Computed values

Within AM05, rubidium hexafluoromanganate(IV) in Fm-3m is found to have an atomic volume of 17.8 Å³ per atom. In the lab, it shows a volume of 16.64 Å³/atom (diffraction).

ScLuAl2Se6 in P21/c was studied in SCAN, where its ΔEf equals -1.30 eV atom⁻¹.

ordered Sn0.5Si0.5O2 in C2 (uniaxial [100] strain of -1%) was studied in DFT-PBE, where its strain-induced change in total energy equals 0.359 meV per atom and its uniaxial stress (tension positive) equals -0.362 GPa.

h-boron nitride in P63/mmc (+0.75% biaxial strain parallel to (0001)) was studied in DFT (LDA), where its strain-induced change in total energy equals 3.360 meV per atom and its mean in-plane stress σ∥ (positive = tensile) equals 8.025 GPa.

Nb5MoN6 in Amm2 (uniaxial ε_[010] = +2%, ε⊥ = 0) was studied in PET-OMAD-S (machine-learned potential), where its strain-induced change in total energy equals 6.271 meV per atom and its uniaxial stress (tension positive) equals 9.415 GPa.

W2Mo in Fmmm was studied in DFT-PBE, where its density of electronic states g(E) within roughly 0.2 eV on either side of the Fermi level equals 0.520 states/eV per atom and its average electron speed at the Fermi level equals 7.202 10⁵ m/s.

Within revPBE, rock-salt titanium carbide in Fm-3m is found to have a density of electronic states g(E) within roughly 0.2 eV on either side of the Fermi level of 0.150 states/eV per atom.

IrRuCo2 in P4/mmm was studied in DFT-PBE, where its atomic volume equals 12.4 Å³ per atom.

Within DFT-r2SCAN, ordered Hf0.5Zr0.5O2 in P-4m2 (pressure: 2 GPa) is found to have an atomic volume of 11.0 Å³ per atom.

Ba2LaNbO6 in C2/m (-0.75% biaxial strain parallel to (010)) was studied in DFT-PBEsol, where its atomic volume equals 15.7 Å³ per atom. Measurements on unstrained Ba2LaNbO6 (C2/m) find a volume of 15.61 Å³/atom (300 K, diffraction).

Within DFT-PBEsol, TaNbO5 in Pmn21 (-3% biaxial strain parallel to (001)) is found to have a calculated smallest valence-to-conduction band gap at the same k-point of 2.563 eV.

WP in I41md was studied in DFT-PBEsol, where its density ρ equals 12.47 g/cm^3, its average nearest-neighbor distance ⟨dNN⟩ equals 2.447 Å, its lattice parameter a equals 3.210 Å, its c-axis lattice parameter equals 11.11 Å and its avg. NN distance at the W site (6 neighbors) equals 2.451 Å. In the lab, WP (Pnma) shows a density of 12.4 g/cm³.

silica in P6222 (pressure: 2.5 GPa) was studied in DFT (LDA) (remark: doubtful), where its reciprocal of the direction-averaged inverse hole effective mass equals 2.613 m₀.

sinoite (disilicon dinitride oxide) was studied in HSE06@PBE, where its calculated smallest valence-to-conduction band gap at the same k-point equals 6.470 eV.

MnCoOS in Cm (uniaxial ε_[010] = +2%, ε⊥ = 0) was studied in PBE+D2, where its calculated Eg equals 0.00 eV.

Within SevenNet-l3i5 (machine-learned potential), ordered Si0.5Ge2.5N4 in Pm (+1.5% biaxial strain parallel to (001)) is found to have an atomic volume of 12.5 Å³ per atom.

Ba2TiTaO6 in P4/mmm ((001) in-plane biaxial strain of +2%, no out-of-plane cell relaxation) was studied in RPBE, where its magnetic moment equals 0.05 μB/atom.

ordered Si2.5Ge0.5C2 in R3m was studied in DFT-PBEsol (remark: doubtful), where its density of electronic states g(E) within roughly 0.2 eV on either side of the Fermi level equals 0.133 states/eV per atom.

cadmium stannate in Pbam was studied in HSE06@PBE, where its calculated Eg equals 1.82 eV.

Within RPBE, rock-salt calcium telluride is found to have an atomic volume of 34.2 Å³ per atom. Experimentally, it has a volume of 31.93 Å³/atom (diffraction).

HfZrGe2O8 in I-4m2 was studied in DFT-PBE, where its C13 equals 133.0 GPa, its C33 equals 416.5 GPa, its C44 equals 85.64 GPa, its VRH Poisson's ratio equals 0.309, its polycrystalline longitudinal sound velocity equals 6.998 km s⁻¹ and its transverse sound velocity vt of the polycrystalline aggregate equals 3.676 km s⁻¹.

Within optB88-vdW, TiSeTe in P-6m2 is found to have a ΔEf of -0.85 eV atom⁻¹.

AgSnN in P63mc was studied in DFT-PBEsol, where its calculated Eg equals 0.00 eV.

VW3 in Cmmm (+2.4% biaxial strain parallel to (010)) was studied in r2SCAN+SOC, where its density of electronic states g(E) within roughly 0.2 eV on either side of the Fermi level equals 0.462 states/eV per atom, its average electron speed at the Fermi level equals 5.499 10⁵ m/s, its strain-induced change in total energy equals 22.50 meV per atom and its mean in-plane stress σ∥ (positive = tensile) equals 9.632 GPa.